First-principles data

cubic FeBiO3; GGA-PBE; mean atomic volume 11.6 Å3/atom; vs lab value: FeBiO3 (R3c): volume 12.40 Å³/atom (10 K, diffraction)
Au2 Ni3 Sn2 (C2/m), -1.5% [001] uniaxial strain; PET-OMat-S (machine-learned potential); mean atomic volume 17.3 Å3/atom